{"compound": "SrAg₂PbCl₆", "space_group": "R3̄", "system": "-0.75% strain applied along the [11̄00] axis", "method": "HSE06", "lowest optical phonon frequency at Γ (imaginary shown as negative) [cm⁻¹]": 15.92}
{"compound": "RbScTeSe", "space_group": "P1", "method": "r2SCAN+D3(BJ)-ATM", "average volume per atom [Å3/atom]": 30.4}
{"compound": "Ce2N2Te", "space_group": "P-3m1", "method": "PBEsol", "remark": "without LO-TO splitting", "ω_max(Γ) [cm⁻¹]": 446}
{"compound": "InSnSb", "space_group": "P3m1", "system": "-0.75% strain applied along the [0001] axis", "method": "PBEsol", "remark": "doubtful", "average band velocity magnitude at EF [10⁵ m/s]": 8.543}
{"compound": "CdSc₃C", "space_group": "Pm3̄m", "method": "r2SCAN", "ΔEf [eV/atom]": -0.60}
{"compound": "Mo₂SSe₂Te", "space_group": "P3m1", "method": "HSE06", "remark": "doubtful: it includes the strain energy of another functional's geometry", "ΔEf [eV/atom]": -0.40}
{"compound": "K₃AuSeS", "space_group": "R3c", "method": "TPSSh", "calculated bandgap energy [eV]": 3.24}
{"compound": "InCuS₂", "space_group": "P3m1", "method": "SevenNet-0+D3(BJ) (machine-learned potential)", "lowest optical phonon frequency at Γ (imaginary shown as negative) [cm⁻¹]": 56.09}
{"compound": "InGa2AsBi2", "space_group": "I-4m2", "method": "PET-MAD-S 1.6 (machine-learned potential)", "ΔEf [eV/atom]": -0.11}
{"compound": "Li3VO4", "space_group": "I-42m", "method": "PET-OMat-S (machine-learned potential)", "lowest optical phonon frequency at Γ (imaginary shown as negative) [cm⁻¹]": 242.7}
{"compound": "BaBi₂O₄", "space_group": "R3̄m", "method": "rVV10", "ΔEf [eV/atom]": -1.61}
{"compound": "ScIn₂N₃", "space_group": "P3̄m1", "system": "(0001) biaxial strain, ε = -1.5%", "method": "r2SCAN", "strain perpendicular to the (0001) plane [%]": 0.789}
{"compound": "Au2HPS4", "space_group": "P1", "method": "PBEsol", "lowest optical phonon frequency at Γ (imaginary shown as negative) [cm⁻¹]": 46.67, "average ε∞": 6.384, "directionally averaged long-wavelength refractive index": 2.527}
{"compound": "CuSn2", "space_group": "Fm-3m", "method": "PBEsol", "electron-phonon coupling constant λ": 0.463, "electronic mean free path ℓ at room temperature [nm]": 11.93}
{"compound": "Ba₂HfPdO₆", "space_group": "Fm3̄m", "method": "TPSSh", "calculated minimum direct energy gap [eV]": 2.252}
{"compound": "NaHTe", "space_group": "P2₁/m", "method": "PBEsol", "elastic-constant Debye temperature TD [K]": 131.4}
{"compound": "ordered Zr₀.₅Ti₀.₅Zn₅", "space_group": "C2/m", "method": "r2SCAN+SOC", "N(E) within ~0.4 eV of EF [states/eV per atom]": 0.396}
{"compound": "Zr₈CN", "space_group": "Fm3̄m", "method": "r2SCAN", "calculated density [g/cm³]": 6.470, "average nearest-neighbor distance [angstrom]": 2.478, "lattice constant a [angstrom]": 9.189, "average first-shell bond length around the Zr site [angstrom]": 2.932}
{"compound": "Al2SSe2", "space_group": "Imm2", "method": "r2SCAN+D3(BJ)", "lattice constant a [angstrom]": 3.806, "b [angstrom]": 11.33, "c [angstrom]": 5.489, "calculated density [g/cm³]": 3.424, "average nearest-neighbor distance [angstrom]": 2.274, "d_min(Al–any atom) [angstrom]": 2.179}
{"compound": "Hf₄PtCu", "space_group": "P4/mmm", "method": "PBEsol", "incompressibility [GPa]": 146}
{"compound": "Ti₂SnN", "space_group": "R3̄m", "method": "PBEsol", "average volume per atom [Å3/atom]": 14.3}
{"compound": "Cs2NaInI4", "space_group": "P2/m", "method": "PBEsol", "directionally averaged hole effective mass (harmonic mean) [m₀]": 0.878, "G_VRH [GPa]": 5.54, "polycrystalline Young's modulus (Hill) [GPa]": 14.60, "Poisson's ratio (Voigt–Reuss–Hill average)": 0.317, "vL (polycrystal) [km s⁻¹]": 2.224}
{"compound": "MnP-type WP", "system": "ε = +2% along [100], all other strain components zero", "measured": "unstrained WP (Pnma): electron–phonon coupling constant = 0.453 (single crystal, by McMillan's formula, McMillan formula)", "method": "PBEsol", "electron-phonon coupling constant λ": 0.462, "electronic mean free path ℓ at room temperature [nm]": 4.475}
{"compound": "CsN₂", "space_group": "I4/mmm", "method": "HSE06", "N(E) within ~0.2 eV of EF [states/eV per atom]": 0.535, "average band velocity magnitude at EF [10⁵ m/s]": 4.601}